When MgSiN2 (space group P3m1) is calculated with MACE-MPA-0 (machine-learned potential), the incompressibility is 140 GPa. When MgSiN2 (Pna21) is measured, the bulk modulus is 184 GPa (powder).

When SnGeO$_{4}$ (space group P321) is calculated with DFT (r2SCAN), the theoretical band gap is 2.9 eV.

We ran optB88-vdW on hexagonal AlBi3Sc2 (space group P-6m2, no. 187) and found that its formation energy per atom is -0.3 eV/atom.

When In$_{2}$Al$_{2}$PAs$_{3}$ (space group R3m) is calculated with DFT (LDA), the unit-cell parameter a is 4.093 Å, the unit cell dimension c is 40.12 Å, the density is 4.615 g/cc and the mean NN distance is 2.474 Å.

When GaAl$_{2}$Sb$_{3}$ (space group P3m1) (-1.2% [0001] uniaxial strain) is calculated with HSE06@PBE, the theoretical direct band gap is 0.851 eV.

When ZnHgSeTe (space group Pmm2) is calculated with DFT (LDA), the V/N is 28 Å³ per atom.

We ran DFT (PBEsol) on Ga$_{3}$Al$_{2}$Sb$_{5}$ (space group Imm2) and found that its V/N is 29 Å³ per atom.

We ran HSE06@PBE on Al$_{8}$Te$_{4}$Se$_{3}$S (space group P3m1) and found that its theoretical direct band gap is 1.840 eV.

We ran DFT (PBE) on BaCaOS (space group R3m) and found that its total (electronic + ionic) dielectric constant is 22.

When MgCd$_{4}$S$_{4}$Se (space group I$\bar{4}$m2) is calculated with PET-OMAD-S (machine-learned potential), the C$_{44}$ is 23.66 GPa.

When Rb2TeCl3Br3 (space group R3m) is calculated with HSE03, the theoretical band gap is 2.7 eV.

We ran PBE+D3(BJ) on Bi3Te2Se (space group P3m1) (-4.5% uniaxial strain along [1-100]) and found that its V/N is 31 Å³ per atom.

When GeBi$_{3}$SbTe$_{7}$ (space group P3m1) (+1.2% [11$\bar{2}$0] uniaxial strain) is calculated with rev-vdW-DF2, the V/N is 33 Å³ per atom.

When NbWS$_{2}$Se$_{2}$ (space group P$\bar{6}$m2) (biaxially strained by -1% in the (0001) plane) is calculated with PBE+D3(BJ), the ε$_{zz}$ (z normal to the (0001) plane) is 0.268 %.

When hexagonal close-packed iridium is calculated with GFN1-xTB (tight binding), the softest optical mode frequency at q = 0 (negative if unstable) is 67.05 cm⁻¹.

We ran PET-OMAD-S (machine-learned potential) on Sr2NbTiO6 (space group P4/mmm) (-2% uniaxial strain along [001]) and found that its strain energy per atom is 5.286 meV/atom and its uniaxial stress σ (positive in tension) is -6.928 GPa.

We ran HSE06@PBE on Cd4S3Se (space group P-43m) (+2% uniaxial strain along [110], other dimensions held) and found that its theoretical band gap is 1.6 eV.

When KNaZn2F6 (space group Fm-3m) (at 3 GPa) is calculated with DFT (PBE), the unit-cell parameter a is 8.076 Å, the density is 3.870 g/cc, the mean NN distance is 2.186 Å, the minimum first-shell distance around K is 2.855 Å, the longest center-to-vertex distance in the K coordination polyhedron is 2.855 Å and the volume change is -3.666 %.

When ZrSiS (zirconium silicon sulfide) (space group P4/nmm) (biaxially strained by +0.5% in the (001) plane) is calculated with MACE-MPA-0 (machine-learned potential), the softest optical mode frequency at q = 0 (negative if unstable) is 140.3 cm⁻¹.

When ZnSiPAs (space group R3m) is calculated with PBEsol+D3(BJ) (remark: doubtful: it includes the strain energy of another functional's geometry), the formation energy per atom is 0.0 eV/atom.

We ran DFT (PBE) on a two-dimensional (2D) nanosheet of AlGe2S5Sb (-1.6% biaxial strain in its plane) and found that its theoretical band gap is 0.4 eV.

When PtNi$_{3}$Si$_{4}$ (space group Pm) (under +2.25% shear between [100] and [010]) is calculated with SevenNet-l3i5 (machine-learned potential), the strain energy per atom is 1.547 meV/atom and the shear stress is 1.697 GPa.

We ran rigid-ion Morse (force field) on Ca$_{2}$Zn$_{3}$O$_{5}$ (space group R3m) and found that its V/N is 14 Å³ per atom.

We ran RPBE on an isolated sheet of SnGeTe$_{2}$ (remark: doubtful) and found that its valence band maximum below the vacuum level is 4.5 eV.